First-principles data

Ca2AgZn (P4/mmm, no. 123) by r²SCAN => density of states within about 0.2 eV of the Fermi level 0.737 states/eV per atom, Drude plasma energy (mean over directions) 6.189 eV, Drude plasma energy (in the basal plane) 6.307 eV, Drude plasma energy (along c) 5.944 eV, resistivity times mean free path, ρλ (mean over directions) 9.889 10⁻¹⁶ Ω m², resistivity times mean free path, ρλ (in the basal plane) 9.692 10⁻¹⁶ Ω m²
Nb4CN3 (Pm, no. 6) by r²SCAN => density of states within about 0.2 eV of the Fermi level 0.411 states/eV per atom
Ba2PbSnSe3S (Pm, no. 6) by optB88-vdW => lowest optical phonon at the zone centre (negative if imaginary) 33.46 cm⁻¹
K2In2PbSn (P4mm, no. 99) by r²SCAN => lattice constant a 4.893 Å, lattice constant c 8.574 Å, density 5.127 g/cm³, mean distance to the nearest neighbour 3.242 Å, mean distance from K to its 9 nearest neighbours 3.715 Å
Cu2ZnSnSeS3 (Cm, no. 8) by PBEsol => volume 20.2 Å³/atom
YAl2S3 (P-3m1) by HSE06 => energy of formation -1.02 eV/atom
BaHfSe3 (R-3c), on the lattice of BaHfS3 by HSE06 => computed band gap 1.17 eV
GaS (gallium(II) sulfide) (R-3m, no. 166), -0.5% strain applied along the [0001] axis by r²SCAN+D3(BJ) (remark: without LO-TO splitting) => top optical phonon 370 cm-1; vs measured: GaS (3R rhombohedral R-3m): highest zone-centre phonon 362 cm⁻¹ (film, Raman)
Y2ZrO5 (Cmcm) by SevenNet-0 (machine-learned potential) => bulk modulus 141 GPa
CaPtSiGe2 (I4mm, no. 107), (110) plane strained biaxially by +2.4% by r²SCAN => density of states within about 0.2 eV of the Fermi level 0.311 states/eV per atom, energy relative to the unstrained cell 8.976 meV/atom, mean in-plane stress, positive in tension 3.177 GPa
Ba2Nb2O7 (C2/m, no. 12), P = 4 GPa by mBJ => computed band gap 4.64 eV
Th4Si3GeSe4 (C2/m, no. 12) by MACE-MPA-0 (machine-learned potential) => elastic Debye temperature 291.1 K
AlSc2In (Pmmm) by MS2 => volume 20.6 Å³/atom
antifluorite lithium oxide, +1% strain along [001], no Poisson relaxation by rigid-ion Morse (force field) => energy relative to the unstrained cell 0.453 meV/atom, uniaxial stress, positive in tension 1.758 GPa
VPd (Pmma, no. 51), +1.5% strain along [100], no Poisson relaxation by r²SCAN => lowest optical phonon at the zone centre (negative if imaginary) 33.29 cm⁻¹
Y2RuCo3 (R-3m, no. 166), using the Sc2RuCo3 cell parameters by HISS => net moment 0.81 μB/atom
Ba2PI (P-3m1, no. 164) by TASK => hole mass (harmonic mean over directions) 2.201 m_e
NiPtF6 (R-3) by PET-OMat-S (machine-learned potential) => volume 12.8 Å³/atom; vs measured: volume 12.00 Å³/atom (diffraction)
Cs3Bi2Br9 (P-3m1), -1.5% biaxial strain in the (0001) plane by r²SCAN (remark: without LO-TO splitting) => top optical phonon 192 cm-1; vs measured: unstrained Cs3Bi2Br9 (P-3m1): highest zone-centre phonon 191.1 cm⁻¹ (powder, 295 K, Raman scattering)
Sc2Te (I4/mmm, no. 139) by r²SCAN (remark: without LO-TO splitting) => top optical phonon 287 cm-1
Ga3P2Sb (I-4m2, no. 119), (001) plane strained biaxially by +0.8% by r²SCAN (remark: without LO-TO splitting) => top optical phonon 348 cm-1; vs measured: Ga3P2Sb (alloy, F-43m): highest zone-centre phonon 335 cm⁻¹ (film, Raman scattering)
LaPdGaZn (R3m, no. 160) by PBEsol => computed band gap 0.00 eV
InAlP2 (P-4m2, no. 115), P = 2 GPa by PBEsol => lowest optical phonon at the zone centre (negative if imaginary) 57.10 cm⁻¹
YCo4Ga (F-43m, no. 216) by PBEsol => net moment 0.67 μB/atom; vs measured: YCo4Ga (alloy, P6/mmm): saturation moment per atom 0.7167 μB (4 K, magnetisation to 9 T)